DFT results

| compound | symmetry | case | method | result | measured |
|---|---|---|---|---|---|
| Hg3Nb2O2F8 | Cm | - | r2SCAN+rVV10 | total magnetic moment per atom 0.00 μ_B/atom | - |
| ilmenite-type ZnGeO3 | R-3 | - | a fit to the RPA's screening (on r2SCAN's bands) | screening parameter μ 1.50 Å⁻¹ | - |
| OsO2Cl | P4/mmm | - | r2SCAN | maximum atomic magnetic moment μ_max 0.43 Bohr magnetons; μ_0M 0.00 T; abs((N_↑ − N_↓)/(N_↑ + N_↓)) at E_F 0.0 %; ferromagnetic stabilization energy relative to the lowest competing magnetic order -11 meV per magnetic atom | - |
| ordered BiBr1.5Cl1.5 | R32 | - | r2SCAN+rVV10 | total magnetic moment per atom 0.00 μ_B/atom | - |
| Li3MnCuAs2 | P63mc | - | r2SCAN | electron DOS mass 2.43 mₑ; lightest principal electron mass 0.74 mₑ; electron effective mass in the heaviest direction 1.40 mₑ; splitting between the lowest and next conduction bands at the conduction band minimum 0.01 eV; valence-band DOS effective mass 1.38 mₑ; minimum eigenvalue of the hole effective-mass tensor 0.21 mₑ | - |
| Pb2Ta2O7 | Ima2 | - | HSE06 | theoretical min. direct gap 3.68 eV; theoretical E_gap with SO coupling 3.38 eV; ρ 9.41 g/cm³; E_compound − E_competing phases 33 meV per atom | - |
| Ag2Te | Cmcm | spin-paired calculation | HSE06 | volume per atom 28.4 Å^3/atom | Ag2Te (P21/c): volume = 22.56 Å³/atom (297 K, diffraction) |
| MgIn2Se4 | P2_1/m | - | DD-RSH-CAM with spin-orbit coupling | theoretical E_g^dir − E_g (DD-RSH-CAM) 0.00 eV | - |
| gamma-PdCl2 | P21/c | temperature: 300, bands: hse06, carriers: holes, doping: 19 | derived from HSE06 and from r2SCAN's bands fitted to HSE06's (with spin-orbit coupling) | theoretical E_gap with SO coupling 2.08 eV | - |
| LuCuCd2Se4 | R3m | - | r2SCAN+rVV10 | volume per atom 25.1 Å^3/atom | - |
| BaTaNbO6 | Pc | - | r2SCANh | theoretical min. direct gap 4.65 eV; ρ 6.79 g/cm³ | - |
| RbYHgS3 | P2_1/m | - | r2SCAN+rVV10 | ρ 4.57 g/cm³; E_coh per atom 3.97 eV/atom | - |